First-principles data

Compound	Symmetry	System	Functional	Remark	Result	measured
AgAl₄Cu	#123	-	PBE	-	lowest zone-center optical phonon frequency (negative if imaginary) 88.73 cm-1	-
NaSbTe₂	#166	+1.2% uniaxial strain along [0001]	CHGNet 0.3.0 (machine-learned potential)	-	atomic volume 32.2 Å³ per atom	-
cubic HfO₃Pb	-	at 6 GPa	PBE	doubtful	hole effective mass mh* harmonically averaged over directions 0.472 m_0	-
InGaN2	Pmc21	-	PBEsol	-	computed minimum vertical band gap 0.483 eV	In0.5Ga0.5N (alloy, wurtzite, P63mc): band gap = 1.75 eV (film, 295 K, optical absorption)
NiSn3Sb	P42/mnm	-	PBE	-	atomic volume 23.6 Å³ per atom	-
Mo₃W	#12	R-3m order	PBE	-	DOS within ~0.4 eV of EF 0.611 states/eV per atom; relative energy vs. P2/m ordering 0.100 meV per atom	-
Mn	Fm-3m	at 2 GPa	AM05	doubtful	atomic volume 10.2 Å³ per atom	Mn (I-43m) at ambient pressure: volume = 12.21 Å³/atom (298 K, diffraction)
NaFeN	P63mc	+0.5% biaxial strain in the (10-10) plane	PBEsol	-	ΔE vs. the undeformed cell 0.344 meV per atom; average in-plane stress (σxx + σyy)/2 (tensile > 0) 0.818 GPa	-
GeO₂Zn	#129	-	rev-vdW-DF2	-	mass per unit volume 4.705 g/cm3; ⟨dNN⟩ 2.063 Å; unit cell dimension a 3.843 Å; c-axis lattice parameter 8.124 Å; Ge-site bond length averaged over the 4 nearest neighbours 2.132 Å	-
BiBr	C2/m	on the lattice of BiI	r2SCAN+D3(BJ)	-	⟨dNN⟩ 2.969 Å; Br-site bond length averaged over the 2 nearest neighbours 2.949 Å	-
Hf₃S₅Te	-	sheet	HSEsol	-	computed electronic band gap 0.70 eV	-
Al₂AsSb	#31	-4.5% uniaxial strain along [010]	PBEsol	-	me* 0.32 m_0	-
BrCl₄Li₅	#166	-	PET-OMat-S (machine-learned potential)	-	atomic volume 17.8 Å³ per atom	-
L12 AuCu₃	#221	+3% uniaxial strain along [001], other dimensions held	r²SCAN	-	DOS within ~0.2 eV of EF 0.297 states/eV per atom; ⟨vF⟩ 8.838 10⁵ m/s; ΔE vs. the undeformed cell 5.999 meV per atom; uniaxial stress σ (positive in tension) 5.514 GPa	-
perovskite CdCsF₃	-	-	PBEsol0	-	computed minimum vertical band gap 6.996 eV	-
TiSiN2O	Cc	+1.2% biaxial strain in the (010) plane	LDA	-	computed electronic band gap 2.36 eV	-
CrN₃NbZr	#107	+0.5% biaxial strain in the (001) plane	PBE	-	atomic volume 10.9 Å³ per atom	-
HfSSe	-	sheet, +0.8% uniaxial strain along a shortest lattice vector	PBEsol	-	lowest zone-center optical phonon frequency (negative if imaginary) 106.8 cm-1	-
S₄SnW	#51	+1% uniaxial strain along [010]	PBE+D3(BJ)	-	ΔE vs. the undeformed cell 0.114 meV per atom; uniaxial stress σ (positive in tension) 0.841 GPa	-
Fe2CoPd2Ni	Amm2	-1.5% uniaxial strain along [010]	PBE	-	unit cell dimension a 3.769 Å; unit cell dimension b 3.642 Å; c-axis lattice parameter 11.21 Å; mass per unit volume 9.546 g/cm3; ⟨dNN⟩ 2.569 Å; distance from iron to the closest atom in its first coordination shell 2.542 Å	-
TaN	P63/mmc	on the lattice of MoN	PBEsol	-	lowest zone-center optical phonon frequency (negative if imaginary) 120.9 cm-1	-
CoFeMn₂	#99	+1.5% biaxial strain in the (110) plane	PBE	-	DOS within ~0.2 eV of EF 0.913 states/eV per atom; ⟨vF⟩ 1.957 10⁵ m/s; spin polarisation near the Fermi level 54.29 %; highest spin magnetic moment among all atomic sites 2.684 μ_B; ΔE vs. the undeformed cell 5.332 meV per atom; average in-plane stress (σxx + σyy)/2 (tensile > 0) 5.095 GPa	-
MoO₁₂W₃	#123	+2.4% biaxial strain in the (110) plane	PBEsol	-	computed minimum vertical band gap 0.238 eV	-
CdCuGa	#47	-1.5% biaxial strain in the (001) plane	PBEsol	-	unit cell dimension a 2.732 Å; unit cell dimension b 4.059 Å; c-axis lattice parameter 4.651 Å; mass per unit volume 7.909 g/cm3; ⟨dNN⟩ 2.530 Å; distance from copper to the closest atom in its first coordination shell 2.446 Å	-
Br₁₂Cs₄GeSn	#166	+3.38% shear strain between [1-100] and [0001]	HSE06@PBE	-	computed electronic band gap 1.99 eV	-
AsGaInP	#115	-3.6% biaxial strain in the (110) plane	PBEsol	-	atomic volume 23.1 Å³ per atom	-
GeNi₂Pt₂Si₃	#6	-1.6% biaxial strain in the (100) plane	PBE	-	unit cell dimension a 5.468 Å; unit cell dimension b 3.475 Å; c-axis lattice parameter 5.885 Å; mass per unit volume 9.867 g/cm3; ⟨dNN⟩ 2.362 Å; distance from nickel to the closest atom in its first coordination shell 2.296 Å	-
CaClF	#129	-0.75% biaxial strain in the (001) plane	PBEsol0	-	computed electronic band gap 7.79 eV	-
zinc-blende SiGe	F-43m	-1.5% biaxial strain in the (001) plane	Tersoff (force field)	-	ΔE vs. the undeformed cell 4.680 meV per atom; average in-plane stress (σxx + σyy)/2 (tensile > 0) -2.380 GPa	-
hcp Cd	-	-	PBE	-	atomic volume 22.6 Å³ per atom	volume = 21.59 Å³/atom (diffraction)
C₂HfSi	#186	+1.5% biaxial strain in the (10-10) plane, other dimensions held	r²SCAN	without LO-TO splitting	highest optical phonon frequency at Γ 827 cm-1	-
InGa3O6	Cm	at 3 GPa	HSE06@PBE	-	computed electronic band gap 3.45 eV	In0.5Ga1.5O3 (alloy, monoclinic beta-Ga2O3 type (dominant), C2/m): band gap = 4.55 eV (film)